DFT results

## Mg4O5Zn, (100) slab, ~13 Å slab cut parallel to {211} of the cubic parent structure, with Sn occupying the outermost Mg sites
HSE06@PBE results
calculated smallest direct gap: 2.721 eV

## BiSb3Te6 [Pm], two-dimensional crystal, 1L nanosheet
HSE06 hybrid DFT results
calculated smallest direct gap: 1.257 eV
observed: bulk BiSb3Te6 (alloy, R-3m): band gap 0.17 eV (FTIR absorption edge)

## InTe [R3m], sheet, 3 layers
r²SCAN+D3(BJ) results
calculated smallest direct gap: 1.178 eV
observed: InTe (P63/mmc): band gap 1.8 eV (film, 2 layers, scanning tunnelling spectroscopy)

## GaInO3 [R-3]
HSE06@PBE results
calculated smallest direct gap: 3.474 eV
observed: GaInO3 (β-Ga2O3 type, C2/m): band gap 3.3 eV (approximate)

## GeBi2Te4 [R3m]
r²SCAN+rVV10 results
calculated smallest direct gap: 0.442 eV
observed: GeBi2Te4 (alloy, R-3m): band gap 0.18 eV (10 K, photon-energy-dependent ARPES)

## SnGeSi [P3m1], (11-20) surface, 8.3 Å film, hydrogen-capped
GGA-PBEsol results
calculated smallest direct gap: 1.078 eV

## AsGa2P [P3m1], (11-20) surface plane, slab thickness = 3.9 Å
HSE06@PBE results
calculated smallest direct gap: 2.582 eV
observed: GaP0.5As0.5 (alloy, F-43m): smallest direct gap 2.04 eV (polycrystal, 1e+17 carriers per cm³, 300 K, electroreflectance)

## 4H-tin(IV) selenide [P6_3mc], two-dimensional crystal, 3L
HSE06 hybrid DFT results
calculated smallest direct gap: 1.401 eV
observed: bulk SnSe2 (CdI2 type (C6), P-3m1): smallest direct gap 1.62 eV (direct transition, optical absorption)

## O5TaV [P2_1/m], (010) surface plane, slab thickness = 9.4 Å
HSE06 hybrid DFT results
calculated smallest direct gap: 2.670 eV

## Cd3S3Se2Zn2 [R3m]
GGA-PBEsol results
calculated smallest direct gap: 1.020 eV

## Pb2STe [P3m1], (11-20) surface, 8.6 Å film
HSE06@PBE results
calculated smallest direct gap: 1.434 eV

## GeS4Sn [P2/m], two-dimensional crystal, 2L
PBE0@PBE results
calculated smallest direct gap: 2.572 eV

## Cd4HgTe5 [I-4], (100) surface plane, slab thickness = 10.3 Å
RPBE results
calculated smallest direct gap: 1.089 eV
observed: bulk Cd4HgTe5 (alloy, F-43m): band gap 1.05 eV (300 K, optical transmission)

## titania (TiO2) [Pnma], (010) surface plane, slab thickness = 7.5 Å
revPBE results
calculated smallest direct gap: 3.235 eV
observed: bulk TiO2 (anatase, I41/amd): smallest direct gap 3.5 eV

## Cl4MgZn [P2/m], two-dimensional crystal, 1L nanosheet
HSE06@PBE results
calculated smallest direct gap: 6.147 eV

## vacancy-ordered double perovskite Cs2PtBr6 [Fm-3m]
PBE0@PBE results
calculated smallest direct gap: 3.082 eV
observed: optical gap 1.88 eV (powder)

## As2GaIn [P3m1], (11-20) surface plane, slab thickness = 4.1 Å
DFT-LDA results
calculated smallest direct gap: 1.693 eV
observed: bulk Ga0.5In0.5As (alloy, F-43m): band gap 0.75 eV

## hexagonal diamond Si [P63/mmc], (11-20) surface, 15.3 Å film, hydrogen-capped
PBE0@PBE results
calculated smallest direct gap: 2.416 eV
observed: bulk Si (Fd-3m): smallest direct gap 3.5 eV (single crystal, approximate)

## Ruddlesden–Popper Cs2CdCl4 [I4/mmm], (100) surface, 13.4 Å film
HSE06 hybrid DFT results
calculated smallest direct gap: 4.609 eV

## gray arsenic [R-3m], two-dimensional crystal, 2L
DFT-LDA results
remark: doubtful: the gap is so narrow that the bands may be crossed or inverted
calculated smallest direct gap: 0.547 eV
observed: bulk As (black arsenic, Cmce): band gap 0.3 eV (direct, bulk)

## KS2Y [R-3m], (11-20) surface plane, slab thickness = 8.1 Å
HSE06 hybrid DFT results
calculated smallest direct gap: 3.501 eV

## CdHgTe2 [R3m], (11-20) surface, 9.2 Å film
r2SCAN meta-GGA results
calculated smallest direct gap: 1.287 eV

## PbS2Zn [Cm], (010) surface plane, slab thickness = 7.5 Å
r2SCAN meta-GGA results
remark: doubtful: the cells may differ in a second way, such as a distortion that only some of them made, so their differences needn't come from the stated change
calculated smallest direct gap: 2.443 eV

## alpha-quartz germanium oxide [P3_221], (0001) surface plane, slab thickness = 9.6 Å
HSE06@PBE results
calculated smallest direct gap: 5.147 eV
observed: bulk GeO2 (hexagonal, quartz type, P3121): band gap 6.6 eV

## SnGeO4 [P-421m]
r2SCAN meta-GGA results
calculated smallest direct gap: 1.645 eV

## GeSi3 [P3m1]
PBE0@PBE results
calculated smallest direct gap: 1.996 eV

## HgMgTe3Zn [Imm2]
GGA-PBEsol results
calculated smallest direct gap: 0.674 eV

## disilicon dinitride oxide (Si2N2O), (010) slab, roughly 8 Å in thickness, outermost N sites occupied by P
r²SCAN+D3(BJ) results
calculated smallest direct gap: 1.951 eV

## AlN6Sc5 [C2/m], (100) surface plane, slab thickness = 13.4 Å
DFT-LDA results
remark: doubtful: the gap is so narrow that the bands may be crossed or inverted
calculated smallest direct gap: 0.040 eV

## Al2As3Ga [P3m1], (11-20) surface plane, slab thickness = 8.0 Å
PBE0@PBE results
calculated smallest direct gap: 2.737 eV

## wurtzite aluminum antimonide, (11-20) surface plane, slab thickness = 10.9 Å
HSE06@PBE results
calculated smallest direct gap: 1.981 eV
observed: bulk AlSb (cubic): smallest direct gap 2.3 eV (4.2 K, at the Γ point)

## InN [F-43m], (110) surface, 10.6 Å film
GGA-PBE results
calculated smallest direct gap: 0.536 eV
observed: bulk InN (zincblende, F-43m): band gap 0.61 eV (direct)